First-principles data

We ran r2SCANh on L21 Cu2MnIn and found that its site-resolved spin magnetic moment of Mn is 4.18 μ_B.

When scacchite (MnCl2) (R-3m) is calculated with r2SCANh, the site-resolved spin magnetic moment of Mn is 4.50 μ_B.

We ran vdW-DF-cx on MnGa4 (Im-3m) and found that its site-resolved spin magnetic moment of Mn is 1.07 μ_B. In the lab, it shows an ordered moment of 0.8 μB (for Mn, at 1.5 K, by neutron powder diffraction, on a polycrystal).

When Mn2ZnAs2 (P-3m1, #164) (geometry optimized with r2SCAN) is calculated with PBEsol with its own U and V, the site-resolved spin magnetic moment of Mn is 4.26 μ_B.

When MnNi (P4/mmm, #123) is calculated with DFT-PBE, the site-resolved spin magnetic moment of Mn is 3.08 μ_B and the site-resolved spin magnetic moment of Ni is 0.00 μ_B. In experiments on MnNi (tetragonal, P4/mmm), the ordered moment is 4 μB (for Mn, 0 K).

We ran r2SCAN+rVV10 on Nowotny chimney-ladder Mn15Si26 and found that its site-resolved spin magnetic moment of Mn is 0.61 μ_B.

When SrMn2As2 (P-3m1, #164) is calculated with RPBE, the site-resolved spin magnetic moment of Mn is 3.76 μ_B. When it is measured, the ordered moment is 3.6 μB (trigonal CaAl2Si2-type, for Mn, neutron diffraction).

We ran SCAN on AlB2-type MnB2 and found that its site-resolved spin magnetic moment of Mn is 2.88 μ_B. When it is measured, the ordered moment is 2.6 μB (for Mn, 77 K).

We ran r2SCAN+rVV10 on Bi2MnTe4 (R-3m) and found that its site-resolved spin magnetic moment of Mn is 4.47 μ_B. Experimentally, it has an ordered moment of 4.04 μB (for Mn, 10 K, neutron powder diffraction).

We ran LAK on half-Heusler MnNiSb (F-43m, #216) and found that its site-resolved spin magnetic moment of Mn is 4.00 μ_B and its site-resolved spin magnetic moment of Ni is 0.21 μ_B. In the lab, MnNiSb (F-43m) shows an ordered moment of 3.79 μB (for Mn, 15 K, polarized neutron scattering) and an ordered moment of 0.19 μB (for Ni, 15 K, polarized neutron scattering).

When Sm2Mn3Sb4S12 (C2/m, #12) is calculated with r2SCANh (remark: 4f moments left out), the site-resolved spin magnetic moment of Mn is 4.33 μ_B.

When CaMn2O4 (Pbcm) is calculated with r2SCAN0, the site-resolved spin magnetic moment of Mn is 3.32 μ_B. As measured, it has an ordered moment of 3.6 μB (orthorhombic, for Mn, 4.2 K).

When MnPSe3 (R-3, #148) is calculated with vdW-DF3-opt2, the site-resolved spin magnetic moment of Mn is 4.12 μ_B. Experimentally, MnPSe3 (R-3) has an ordered moment of 3.6 μB (for Mn, 1.5 K, neutron powder diffraction).

When MnB4 (P2_1/c, #14) is calculated with B3LYP, the site-resolved spin magnetic moment of Mn is 0.78 μ_B.

When BaMnO3 (P6_3mc, #186) is calculated with RPBE, the site-resolved spin magnetic moment of Mn is 2.29 μ_B. Measurements on BaMnO3 (hexagonal, P63/mmc) find an ordered moment of 3 μB (for Mn, 1.8 K).

When HoMnO3 (P63cm) is calculated with DFT-PBEsol (remark: 4f moments left out), the site-resolved spin magnetic moment of Mn is 2.99 μ_B. Measurements on HoMnO3 (P63cm) find an ordered moment of 3.5 μB (hexagonal YMnO3 type, for Mn, neutron diffraction).

We ran r2SCANh on tetragonal Mn2Sb (P4/nmm, #129) and found that its site-resolved spin magnetic moment of Mn is 4.49 μ_B. Experiment gives it an ordered moment of 2.13 μB (Cu2Sb type, for Mn, site M(I)).

When NaMnF3 (Pnma, #62) is calculated with OFR2, the site-resolved spin magnetic moment of Mn is 4.12 μ_B.

When MnV2O4 (Fd-3m) is calculated with DFT-PBEsol, the site-resolved spin magnetic moment of Mn is 3.56 μ_B and the site-resolved spin magnetic moment of V is 1.23 μ_B. When it is measured, the ordered moment is 4.2 μB (for Mn, roughly, at 5 K, by neutron diffraction, on a powder) and the ordered moment is 1.3 μB (for V, roughly, at 5 K, by neutron diffraction, on a powder).

When L12 Mn3Ir (Pm-3m, #221) is calculated with optB88-vdW, the site-resolved spin magnetic moment of Mn is 2.61 μ_B. Experimentally, Mn3Ir (Pm-3m) has an ordered moment of 2.6 μB (L12 (AuCu3 type), for Mn).

When cubic elpasolite Cs2KMnF6 is calculated with B3LYP, the site-resolved spin magnetic moment of Mn is 3.29 μ_B.

When Pd2MnSn (Fm-3m) is calculated with BLYP, the site-resolved spin magnetic moment of Mn is 3.99 μ_B. Experiment gives it an ordered moment of 4.2 μB (for Mn).

We ran DFT-PBEsol on ZnMn2O4 (I4_1/amd, #141) and found that its site-resolved spin magnetic moment of Mn is 3.03 μ_B.

We ran AM05 on MnGeP2 (I-42d, #122) and found that its site-resolved spin magnetic moment of Mn is 3.17 μ_B.